First-principles data

TaSnS4 (P-3m1) was studied in PBE, where its calculated band gap equals 0.00 eV. Within r2SCAN, WTe2 (Pa-3) is found to have a calculated band gap of 0.00 eV. As measured, WTe2 (Pmn21) has a band gap of 0.07 eV (nanostructure, 1 layer, micro-focus laser ARPES at 30-40 K). BaCaTi2O6 (Pmm2) was studied in HSE06, where its calculated band gap equals 3.59 eV. Within LDA, InGa3N3Sb (P3m1) (biaxial ε∥ = -1.5%, (0001) plane) is found to have a calculated band gap of 0.00 eV. Within HSE06, ScBN2 (P-6m2) is found to have a calculated band gap of 0.00 eV. Within PBE, GaAl2PAs2 (P3m1) (-0.5% uniaxial strain parallel to [0001]) is found to have a calculated band gap of 1.24 eV. Within PBE, Ga2AlPAs2 (Imm2) (+1.2% uniaxial strain parallel to [001]) is found to have a calculated band gap of 1.01 eV. Within WC, KLaTi2O6 (P4/mmm) (+2.4% shear strain between [100] and [001]) is found to have a calculated band gap of 1.84 eV. Sn5S4Se6 (P-3m1) was studied in HSE06, where its calculated band gap equals 1.05 eV. As measured, SnS0.8Se1.2 (alloy, P-3m1) has a band gap of 1.53 eV (300 K, piezoreflectance). Mo2Se3Te (P3m1) (biaxial ε∥ = +2.4%, (0001) plane) was studied in HSE06@PBE, where its calculated band gap equals 0.92 eV. As measured, Mo2Se3Te (alloy, P63/mmc) has an optical gap of 1.42 eV (1 layer, photoluminescence peak). TaVO5 (P2/m) was studied in HSEsol, where its calculated band gap equals 1.96 eV. Within HSE06@PBE, Na2TaNbO6 (R3) (biaxial ε∥ = -1.5%, (0001) plane) is found to have a calculated band gap of 4.71 eV. Within PBE, TiVO4 (I-4m2) is found to have a calculated band gap of 0.00 eV. Within HSE06@PBE, In3GaP4 (Amm2) (biaxial ε∥ = -1.5%, (001) plane) is found to have a calculated band gap of 1.36 eV. When In0.75Ga0.25P (P63mc) is measured, the band gap is 1.6 eV (nanostructure, 10 K, photoluminescence assigned to band-to-band emission). rutile SnO2 (P4_2/mnm) (+2% biaxial strain in (001), no Poisson relaxation) was studied in HSE06@PBE, where its calculated band gap equals 1.99 eV. In experiments on unstrained SnO2 (P42/mnm), the band gap is 3.6 eV (300 K, optical). SrCaCu2O4 (I4/mmm) (biaxial ε∥ = -1%, (001) plane) was studied in PBE, where its calculated band gap equals 0.00 eV. Within GFN1-xTB (tight binding), Si2CGe (P3m1) (remark: doubtful: the gap is so narrow that the bands may be crossed or inverted) is found to have a calculated band gap of 0.11 eV. Within HSE06, rhombohedral BaTiO3 is found to have a calculated band gap of 3.74 eV. Measurements on BaTiO3 (tetragonal, P4mm) find a band gap of 3.3 eV. Within r2SCAN+rVV10, ZrTi2GeO8 (P-1) is found to have a calculated band gap of 1.81 eV. Within PBE, PbAg4Sb2 (R-3m) (in the NaAg4Sb2 lattice) is found to have a calculated band gap of 0.00 eV. Within LDA, alpha-B6O (-4.5% uniaxial strain parallel to [0001]) is found to have a calculated band gap of 2.00 eV. Within GW (G₀W₀@PBE), InGaS2 (P-6m2) is found to have a calculated band gap of 1.94 eV. WO3 (Cmcm) was studied in r2SCAN+rVV10, where its calculated band gap equals 1.04 eV. Experiment gives WO3 (phase not stated) a band gap of 2.7 eV (indirect, approximate). NbMoSe4 (P-6m2) was studied in LDA, where its calculated band gap equals 0.00 eV.